CoBr2 (P-3m1)
functional: HSE06+D3, Reuss's bound, as under hydrostatic pressure
remark: D3 may have made this false; near a switch in D3
K0: 25 GPa
measured: bulk modulus = 24.9 GPa

KIn(TeO3)2 (Pnma)
functional: r²SCAN0
theoretical VBM–CBM gap: 5.15 eV

cubanite (CuFe2S3) (Pnma, No. 62)
functional: HSE06
lattice parameter a: 6.313 Å
unit-cell edge length b: 11.223 Å
c: 6.542 Å
measured: a = 6.234, b = 11.12, c = 6.468 Å (diffraction, on the paper's own axes)

lithium metagermanate (Li2GeO3) (Cmc21, No. 36)
functional: rVV10
lattice parameter a: 9.640 Å
unit-cell edge length b: 5.488 Å
c: 4.933 Å
measured: a = 9.634, b = 5.481, c = 4.843 Å (diffraction, on the paper's own axes)

molybdenum (Mo) (Im-3m, No. 229)
functional: SCAN
mean atomic volume: 15.5 Å³/atom
measured: volume = 15.57 Å³/atom (diffraction)

zirconium trisulphide (ZrS3) (P21/m, No. 11)
functional: revTPSS
remark: it relaxed far from the starting structure
mean atomic volume: 24.3 Å³/atom

cubic rubidium hexabromotellurate(IV)
functional: revTPSS
lattice parameter a: 10.984 Å
measured: a = 10.713 Å (X-ray diffraction)

GdS3Sc (Pnma, No. 62)
functional: B3LYP
theoretical VBM–CBM gap: 3.28 eV
measured: band gap = 2.1 eV (optical band gap)

calcium subnitride (Ca2N) (R-3m, No. 166)
functional: optB88-vdW
mean atomic volume: 23.3 Å³/atom
measured: volume = 24.02 Å³/atom (298 K, diffraction)

hcp elemental magnesium
functional: r²SCAN
effective isotropic shear modulus μ: 22.3 GPa
isotropic modulus of elasticity E: 56.3 GPa
ν (polycrystalline): 0.264
single-crystal elastic constant C11: 69.1 GPa
single-crystal elastic constant C12: 29.7 GPa
single-crystal elastic constant C13: 21.3 GPa
measured: shear modulus = 17 GPa (hcp), Young's modulus = 45 GPa (hcp, 298 K), Poisson's ratio = 0.29 (polycrystal, 295 K), C11 = 59.7 GPa (hexagonal, single crystal, 293 K, ultrasonic), C12 = 25.6 GPa (hexagonal, single crystal, 298 K), C13 = 21.7 GPa (single crystal, 298 K, adiabatic, ultrasonic pulse)

stannic fluoride (SnF4) (I4/mmm, No. 139)
functional: vdW-DF-cx
mean atomic volume: 13.8 Å³/atom
measured: volume = 13.01 Å³/atom (diffraction)

rutile titanium(IV) oxide (P42/mnm, No. 136), after r2SCAN+rVV10 structural relaxation
functional: r²SCAN
electronic part of the relative permittivity (εel): 7.00
measured: electronic permittivity = 7 (rutile)

Fe2MnGa (Fm-3m)
functional: r²SCAN
Fe spin moment: 2.62 μ_B
Mn spin moment: 3.50 μ_B

zinc-blende ZnS (F-43m)
functional: HSE06+D3
single-crystal elastic constant C33: 110 GPa
single-crystal elastic constant C44: 49.6 GPa
single-crystal elastic constant C66: 49.6 GPa
measured: C44 = 45.1 GPa (cubic, single crystal, 302 K)

rock-salt hafnium(III) nitride
functional: r²SCAN+D4
effective isotropic shear modulus μ: 168 GPa
isotropic modulus of elasticity E: 421 GPa
ν (polycrystalline): 0.255
single-crystal elastic constant C11: 621 GPa
single-crystal elastic constant C12: 119 GPa
single-crystal elastic constant C13: 119 GPa
measured: shear modulus = 202 GPa (cubic), Young's modulus = 464 GPa (NaCl type), Poisson's ratio = 0.25 (cubic), C11 = 679 GPa (rock salt), C12 = 119 GPa (rock salt)

perovskite neodymium scandium oxide
functional: optB88-vdW
E_form: -3.79 eV/atom

M'-yttrium orthotantalate (P2/c, No. 13)
functional: r²SCAN
mean atomic volume: 12.3 Å³/atom
measured: volume = 12.21 Å³/atom (diffraction)

Cr2AlC MAX phase (P63/mmc)
functional: PBE+D3
lattice parameter a: 2.816 Å
c: 12.598 Å
measured: a = 2.862, c = 12.832 Å (Cr2AlC type)

cerussite (lead(II) carbonate) (Pnma, No. 62)
functional: r²SCANh
theoretical VBM–CBM gap: 4.56 eV
measured: band gap = 4.4 eV

monocalcium dialuminate (CaAl4O7) (C2/c, No. 15)
functional: rev-vdW-DF2
mean atomic volume: 12.6 Å³/atom
measured: volume = 12.43 Å³/atom (diffraction)

tetragonal Br5CsPb2
functional: AM05
theoretical min. direct gap: 3.20 eV

CrO6Sc3 (R-3, No. 148)
functional: GGA-PBE
theoretical min. direct gap: 2.11 eV

pyrite-type osmium diselenide
functional: r²SCAN0
E_form: -0.43 eV/atom
measured: formation enthalpy = -136 kJ/mol, or -0.4698 eV/atom (powder, 298 K, torsion effusion decomposition pressures)

chalcopyrite cadmium germanium diphosphide
functional: B3LYP
theoretical min. direct gap: 1.51 eV
measured: band gap = 1.7 eV (single crystal, absorption edge and electroreflectance)

B2 YMg (Pm-3m)
functional: r²SCAN
E_form: -0.11 eV/atom
measured: formation enthalpy = -25.2 kJ/mol (powder)

Magnéli phase O29W10
functional: r²SCAN, corrected for spin-orbit coupling
E_form: -2.30 eV/atom
measured: formation enthalpy = -16200 kJ/mol for W20O58 (monoclinic)

perovskite sodium magnesium trifluoride (Pnma, No. 62)
functional: LAK
theoretical VBM–CBM gap: 8.04 eV

LiAlO2 (P41212)
functional: RPBE
theoretical VBM–CBM gap: 4.62 eV

cubic perovskite strontium metagermanate
functional: r²SCAN
energy required to separate the solid into free neutral atoms: 5.28 eV/atom

caesium manganese bromide (CsMnBr3) (P63/mmc, No. 194)
functional: vdW-DF-cx
Mn spin moment: 4.33 μ_B
measured: ordered moment = 3.3 μB (for Mn, neutron diffraction)

Ti4Ni2O (Fd-3m)
functional: HSE06
lattice parameter a: 11.272 Å
measured: a = 11.328 Å (X-ray and neutron powder diffraction)

alpha-indium monochloride
functional: revPBE+D3
E_form: -0.92 eV/atom
measured: formation enthalpy = -186.2 kJ/mol (cubic, 298 K)